DFT results

Experiment gives WSeS (P3m1) an optical gap of 1.84 eV (film, 1 layer, photoluminescence band centre).
Q: What does r²SCAN give for a P-for-Se substitution (P<sub>Se</sub>) (site 1 of 2) in WSeS (space group P-1) (1 in 8)?
A: The calculated widest gap near the Fermi level is 0.657 eV and the calculated gap between filled and empty levels is 0.000 eV.

Task: estimate the LAK result for the (11-20) surface of AlB3N4 (space group P3m1) (6.8 Å film).
Answer: electron affinity 2.95 eV

Task: estimate the WC result for B20 CoSi(001) (space group P2<sub>1</sub>3) (11.0 Å film) (remark: doubtful: it includes the strain energy of another functional's geometry).
Answer: surface energy 2.38 J/m2

Task: estimate the PBEsol result for GaCr<sub>2</sub>C MAX phase(11-20) (4.3 Å film) (remark: doubtful).
Answer: density of states within about 0.2 eV of the Fermi level 1.208 states/eV per atom

Q: What does PBE give for Sn<sub>2</sub>ZnO<sub>5</sub>(001) (space group Cmcm) (5.1 Å film) (remark: doubtful: it includes the strain energy of another functional's geometry)?
A: The surface energy is 1.58 J/m2.

Q: What does PET-OMat-S (machine-learned potential) give for a neutral Zr-on-Ti antisite in ZrTiH2 (space group Pmmm) (32-atom cell, from the pure elements)?
A: The formation energy is -0.10 eV.

Task: estimate the PBEsol result for ZrSrO<sub>2</sub>(11-20) (space group R3m) (3.6 Å film).
Answer: surface energy 0.50 J/m2

Q: What does LDA give for NiPdCoFe<sub>3</sub>(010) (space group Amm2) (5.3 Å film)?
A: The magnetic moment is 1.84 μB/atom.

Task: estimate the PBE+D3(BJ) result for a two-dimensional crystal of ordered InSe<sub>0.5</sub>S<sub>0.5</sub> (space group Cm) (1 layer).
Answer: calculated band gap 1.74 eV

Task: estimate the PBE result for Cu<sub>4</sub>Pt(001) (space group Immm) (6.6 Å film).
Answer: mean distance to the nearest neighbour 2.537 Å, distance between the film's outermost nuclei 5.171 Å and shortest distance between two atoms 2.525 Å

Q: What does PBE+D3(BJ) give for a two-dimensional crystal of HfSSe (space group P3m1) (1 layer)?
A: The ionization potential is 5.73 eV.

Task: estimate the r2SCAN+rVV10 result for a two-dimensional crystal of 1T-TiSe<sub>2</sub> (4 layers).
Answer: density of states within about 0.2 eV of the Fermi level 0.238 states/eV per atom

Task: estimate the r²SCAN result for a slab cut parallel to the (11-20) plane of ScB<sub>2</sub> (about 11 Å thick).
Answer: density of states within about 0.2 eV of the Fermi level 0.340 states/eV per atom

Task: estimate the MS2 result for a P-for-S substitution (P<sub>S</sub>) (site 2 of 3) in Zn<sub>5</sub>CdS<sub>3</sub>Se<sub>3</sub> (space group P3m1) (1 in 9) (remark: doubtful: the moment doesn't fit the electron count, so bands are partly filled on this k-mesh).
Answer: net spin moment of the cell 0.556 μB and largest spin moment on one atom 0.080 μB

Experiment gives AlSb (phase not stated) an ionisation energy of 5.22 eV (photothreshold).
Q: What does rSCAN give for the (11-20) surface of wurtzite AlSb (space group P63mc) (6.5 Å film)?
A: The ionization potential is 5.35 eV.

Q: What does LDA give for a neutral N vacancy defect (Vac<sub>N</sub>) (site 1 of 8) in Sc<sub>3</sub>In<sub>4</sub>GaBAl<sub>3</sub>N<sub>12</sub> (space group P3) (24-atom cell)?
A: The calculated widest gap near the Fermi level is 0.689 eV and the calculated gap between filled and empty levels is 0.000 eV.

When GeSe (orthorhombic layered, Pnma) is measured, the ionisation energy is 5.48 eV (XPS).
Task: estimate the rev-vdW-DF2 result for a two-dimensional crystal of orthorhombic GeSe (3 layers).
Answer: ionization potential 4.71 eV

Q: What does LDA give for GeSnSSe(11-20) (space group R3m) (4.0 Å film)?
A: The ionization potential is 4.94 eV.

Measurements on SrSi2 (P4132) find a band gap of 0.04 eV (infrared optical conductivity).
Task: estimate the PW91 result for SrSi<sub>2</sub> (space group R-3m).
Answer: calculated band gap 0.00 eV

Task: estimate the PBEsol result for HfCo<sub>2</sub>Si<sub>2</sub>(100) (space group I4/mmm) (7.4 Å film).
Answer: density of states within about 0.2 eV of the Fermi level 0.975 states/eV per atom

In experiments on Mn2CsP2 (I4/mmm), a = 4.074, c = 14.12 Å (10 K, X-ray powder diffraction).
Task: estimate the PBEsol result for Mn<sub>2</sub>CsP<sub>2</sub> (space group I4/mmm) (remark: doubtful: the run may have ended in a false, metastable or unconverged electronic or spin state).
Answer: lattice constant a 3.749 Å and lattice constant c 14.48 Å

Q: What does PBEsol+D3(BJ) give for ordered InSe<sub>0.75</sub>S<sub>0.25</sub> (space group Pm) (remark: doubtful: it includes the strain energy of another functional's geometry)?
A: The formation energy is -0.50 eV/atom.

Q: What does LDA give for Ga substituting for Ge in TaTi3Si3Ge (space group Pmm2) (1 in 4)?
A: The density of states within about 0.4 eV of the Fermi level is 0.602 states/eV per atom.

Task: estimate the PBEsol result for Ga<sub>2</sub>NP(11-20) (space group P3m1) (3.5 Å film).
Answer: mean distance to the nearest neighbour 1.940 Å, distance between the film's outermost nuclei 2.730 Å and shortest distance between two atoms 1.824 Å